Computed values

Q: What does DFT (r2SCAN) give for LaPdSn in Pnma?
A: The formation energy is -0.97 eV atom⁻¹.

Task: estimate the HSEsol result for SrAg2SnSe4 in Ama2.
Answer: net magnetic moment μ 0.00 μB per atom

Task: estimate the DFT (r2SCAN) result for As4Cd2K4Sn in I-42m, no. 121.
Answer: atomic volume 30.5 Å^3/atom

Q: What does DFT (r2SCAN) give for Gd3Ru2Si3 in Cmcm?
A: The theoretical density is 8.01 g/cm3, the decomposition energy (negative if stable) is 18 meV/atom, the cohesive energy Ec is 5.67 eV atom⁻¹ and the total DOS at the Fermi energy is 0.33 per eV per atom.

Task: estimate the DFT (r2SCAN) result for Co2CrTe4 in C2/m, no. 12.
Answer: net magnetic moment μ 0.62 μB per atom

Q: What does DFT (r2SCAN) give for Al2SrZn2 in I4/mmm, no. 139?
A: The atomic volume is 20.3 Å^3/atom.

Q: What does r²SCAN+rVV10 give for Mn3Se4Te2 in P3m1, no. 156?
A: The theoretical density is 6.02 g/cm3, the decomposition energy (negative if stable) is 58 meV/atom, the cohesive energy Ec is 3.49 eV atom⁻¹ and the total DOS at the Fermi energy is 0.36 per eV per atom.

Q: What does r²SCAN+rVV10 give for Li4TlBr5 in I4/m?
A: The atomic volume is 24.3 Å^3/atom.

Q: What does hybrid DFT (HSE06) give for B4S3Se in R3m, no. 160?
A: The calculated band gap is 2.81 eV.

Q: What does DFT (r2SCAN) give for F6MgZr in R-3, no. 148?
A: The theoretical density is 3.12 g/cm3, the decomposition energy (negative if stable) is -3 meV/atom and the cohesive energy Ec is 5.55 eV atom⁻¹.

Task: estimate the DFT (r2SCAN) result for LiNa5O7Si2 in P1, no. 1.
Answer: atomic volume 12.4 Å^3/atom

Task: estimate the GW (G0W0 from r²SCAN) result for HfOS in P213.
Answer: calculated band gap 4.36 eV

Task: estimate the r²SCAN+D4 result for Cl3O3S2 in P-1, no. 2.
Answer: atomic volume 20.6 Å^3/atom

Task: estimate the Slack's formula on r²SCAN+rVV10's elastic constants result for GeLi2O6Te in R3, no. 146.
Answer: κ_lat at 300 K from Slack's equation 3.0 W m⁻¹ K⁻¹

Task: estimate the DFT (r2SCAN) result for GaNi2Zr in R-3m, no. 166.
Answer: K0 151 GPa

Task: estimate the r²SCAN+U result for CdMoF6 in R-3.
Answer: volumetric swelling on lithium uptake 4.1 %, V_avg for Li intercalation 3.63 V, avg. E_bind of interstitial Li 3.63 eV atom⁻¹, lithium uptake in atoms per formula unit 1 and energy above the convex hull of competing phases when fully loaded with lithium 33 meV/atom

Q: What does r²SCAN+rVV10 give for CaIn2P2 in P63/mmc, no. 194?
A: The formation energy is -0.77 eV atom⁻¹.

Task: estimate the DFT (r2SCAN) result for alpha-O2Te.
Answer: r2SCAN-calculated ε_inf 5.01
In experiments on O2Te (P41212), the electronic permittivity is 5.38 (alpha, tetragonal paratellurite, single crystal, along c, 300 K, FT-IR reflectance).

Task: estimate the DFT (r2SCAN) result for BeGeP2 in I-42d, no. 122.
Answer: atomic volume 17.5 Å^3/atom

Task: estimate the r²SCAN+rVV10 result for monoclinic FeNbO4 in P2/c, no. 13.
Answer: net magnetic moment μ 0.00 μB per atom

Task: estimate the r²SCAN+rVV10 result for AgCsCu2Te2 in C2/m, no. 12.
Answer: theoretical density 6.53 g/cm3 and cohesive energy Ec 3.30 eV atom⁻¹

Task: estimate the hybrid DFT (HSE06) result for F6ThTl2 in P-62m, no. 189.
Answer: calculated band gap 4.84 eV

Q: What does r²SCAN+rVV10 give for tetragonal BaO3Ti in P4mm, no. 99?
A: The theoretical density is 6.05 g/cm3, the decomposition energy (negative if stable) is -47 meV/atom and the cohesive energy Ec is 6.63 eV atom⁻¹.
In the lab, it shows a density of 6.02 g/cm³ (300 K).

Q: What does DFT (PBE) give for Pd2Si3Zr3 in Cmcm, no. 63?
A: The formation energy is -0.96 eV atom⁻¹.